Computed values

orthorhombic BiAuCl<sub>4</sub> (Cmmm) / revTPSS / calculated min. direct gap 1.046 eV
HfTiZr2O8 (I-42m), +2.25% biaxial strain in the (001) plane / GW (G₀W₀@PBE) / calculated min. direct gap 5.179 eV
cubic PbTiBa<sub>2</sub>O<sub>6</sub> (Fm-3m) / DFT (LDA) / calculated min. direct gap 1.229 eV
trigonal Al<sub>3</sub>AsSb<sub>2</sub> (P3m1) / LDA (VWN) / calculated min. direct gap 0.221 eV
cubic ordered KTa<sub>0.5</sub>Nb<sub>0.5</sub>O<sub>3</sub> (Fm-3m) / LAK / calculated min. direct gap 2.347 eV
KBaZrNbO6 (F-43m), +1.6% biaxial strain in the (001) plane / HSE06@PBE / calculated min. direct gap 4.121 eV
Na2PtO6 (R-3) / DFT-PBE / calculated min. direct gap 1.256 eV
tetragonal Hf<sub>2</sub>AlKO<sub>6</sub> (P4/mmm) / DFT-r2SCAN / calculated min. direct gap 1.016 eV
zinc-blende CdTe (F-43m), at 4 GPa / DFT-PBE / calculated min. direct gap 0.882 eV [observed: CdTe (zinc blende, F-43m) at ambient pressure: band gap 1.5 eV]
rutile hafnia, -3% biaxial strain parallel to (001) / GW (G₀W₀@PBE) / calculated min. direct gap 5.461 eV [observed: unstrained HfO2 (monoclinic, P21/c): smallest direct gap 5.61 eV (powder, 300 K, diffuse reflectance)]
GaAlN2 (P3m1) / GW (G₀W₀@PBE) / calculated min. direct gap 4.307 eV
rutile stannic oxide (P4<sub>2</sub>/mnm), ε = +1.5% along [100], all other strain components zero / DFT-r2SCAN / calculated min. direct gap 1.585 eV [observed: SnO2 (P42/mnm): band gap 3.7 eV (n-type)]
Ge3Si5 (P3m1), +1.12% shear strain between [1-100] and [0001] / GFN1-xTB (tight binding) / calculated min. direct gap 0.829 eV
cubic MgSc<sub>2</sub>S<sub>4</sub> (magnesium scandium sulfide) (Fd-3m) / HSE03 / calculated min. direct gap 2.384 eV [observed: band gap 3.0 eV (powder, 300 K, optical)]
orthorhombic ordered Hf<sub>0.25</sub>Zr<sub>0.75</sub>O<sub>2</sub> (Pmm2), -3% biaxial strain parallel to (001) / HSE06@PBE / calculated min. direct gap 6.475 eV
trigonal MgGeN<sub>2</sub> (magnesium germanium nitride) (P3m1), [1-100], [0001] shear strain component = +2.25% / DFT-PBE (remark: doubtful: the gap is so narrow that the bands may be crossed or inverted) / calculated min. direct gap 0.091 eV [observed: MgGeN2 (Pna21): band gap 4.28 eV (film, optical transmittance)]
TeMoO<sub>6</sub>, sheet / HSEsol / calculated min. direct gap 1.127 eV
Zr2GeSiO8 (I-4), -1.2% uniaxial strain along [001] / DFT-PBEsol / calculated min. direct gap 4.174 eV
cubic PbZrO<sub>3</sub> (PZO) (Pm-3m), at the lattice parameters of PbTiO<sub>3</sub> / HSEsol / calculated min. direct gap 3.348 eV
NiPSe3 (R3) / DFT (LDA) / calculated min. direct gap 0.268 eV [observed: NiPSe3 (C2/m): optical gap 1.2 eV]
cubic perovskite BZO / DFT-PBEsol / calculated min. direct gap 3.374 eV [observed: smallest direct gap 4.89 eV (cubic perovskite, UV-visible transmittance)]
orthorhombic ordered W<sub>0.75</sub>Mo<sub>0.25</sub>Se<sub>2</sub> (Pmm2), uniaxial strain ε = +3.6% along [010] / DFT-PBE / calculated min. direct gap 1.226 eV
high-temperature clinoenstatite (magnesium metasilicate), uniaxial strain ε = +2% along [010] / HSE06@PBE / calculated min. direct gap 6.619 eV [observed: unstrained MgSiO3 (enstatite, Pbca): band gap 8.8 eV (300 K, normal-incidence specular reflectance)]
cubic ZnN<sub>2</sub>O<sub>6</sub> (Pa-3), uniaxial strain ε = -1.5% along [111] / DFT-PBEsol / calculated min. direct gap 3.450 eV